[DFT-PBEsol] AgCuHgI4 (P222): computed min. direct gap = 0.796 eV
[PW91] BeZn5S5Te (#156) (remark: doubtful: it includes the strain energy of another functional's geometry): heat of formation = -0.78 eV atom⁻¹
[rSCAN] GaTe, two-dimensional (2D) nanosheet: electron affinity (EA) = 3.78 eV
[rev-vdW-DF2] WMoO6 (Pm): computed band gap = 1.36 eV
[DFT-PBE] orthorhombic TiNiSi (Pnma), +3% uniaxial strain along [010]: average volume per atom = 13.4 Å3/atom; vs expt.: unstrained TiNiSi (Pnma): volume = 13.19 Å³/atom (diffraction)
[DFT-r2SCAN] TiNbN2 (#123), +2.4% biaxial strain in the (110) plane: average volume per atom = 10.6 Å3/atom
[PET-OMat-S (machine-learned potential)] LaLuAl2O6 (#121), -2.4% biaxial strain in the (100) plane: average volume per atom = 10.3 Å3/atom
[MACE-MPA-0 (machine-learned potential)] Mg2HgIn2Bi (#6): lowest optical-branch frequency at the BZ center (negative for an imaginary mode) = 10.52 cm⁻¹
[PBEsol+D3(BJ)] 2H-AuAlO2 (#194): computed band gap = 0.68 eV
[GW (G0W0 from PBE)] Ga3P2As (#156), at 4 GPa: computed min. direct gap = 2.071 eV
[PW91] Sn4GePb3 (#6): mean density of states in a window of roughly ±0.2 eV centred on EF = 0.212 states/eV per atom
[PW91] Mn6AuGaC2 (#123), -0.5% biaxial strain in the (100) plane: N(EF) = 0.612 states/eV per atom, spin polarization P close to the Fermi level = -45.23 %, largest atomic spin magnetic moment = 3.023 Bohr magnetons
[DFT-PBE] TaNbN2 (#44): average volume per atom = 10.9 Å3/atom
[PET-OMAD-S (machine-learned potential)] NbTi3Si4 (#6): average volume per atom = 14.6 Å3/atom
[DFT-PBE] Mg2CdZn3O6 (#156): bulk modulus B0 = 153 GPa
[DFT-PBE] ScAlO3 (#161), -1.6% biaxial strain in the (0001) plane: computed min. direct gap = 5.033 eV
[DFT-PBEsol] Ni3B (#62), at 3 GPa: mean density of states in a window of roughly ±0.4 eV centred on EF = 0.871 states/eV per atom
[PET-OMat-S (machine-learned potential)] AgCo (#187): heat of formation = 0.44 eV atom⁻¹
[WC] PbSiCSn (#156), on the lattice of GeSiCSn: mean density of states in a window of roughly ±0.4 eV centred on EF = 0.345 states/eV per atom
[DFT-PBEsol] Zr3Si3N8 (#146), -4.5% biaxial strain in the (0001) plane: lattice constant a = 8.773 Å, cell length c = 6.892 Å, density ρ = 5.097 g/cc, average nearest-neighbor distance = 1.797 Å, shortest Zr–neighbor distance in the first coordination shell = 1.977 Å, maximum first-shell bond length around zirconium = 2.269 Å
[HSEsol] VNbAs2Cl2 (#10): net spin moment = 0.00 μB/atom
[DFT-PBE] ZrTiO4 (#65), +1.5% uniaxial strain along [001]: lattice constant a = 6.666 Å, b-axis length = 6.753 Å, cell length c = 3.180 Å, density ρ = 4.712 g/cc, average nearest-neighbor distance = 2.009 Å, shortest Ti–neighbor distance in the first coordination shell = 1.968 Å; vs expt.: unstrained ZrTiO4 (orthorhombic, Pbcn): density = 5.15 g/cm³ (theoretical density from unit cell)
[DFT-PBEsol] KCuAgI3 (Pmm2): me* = 0.20 m0
[DFT-PBE] TiMoRh3Co3 (#115): mean density of states in a window of roughly ±0.2 eV centred on EF = 0.748 states/eV per atom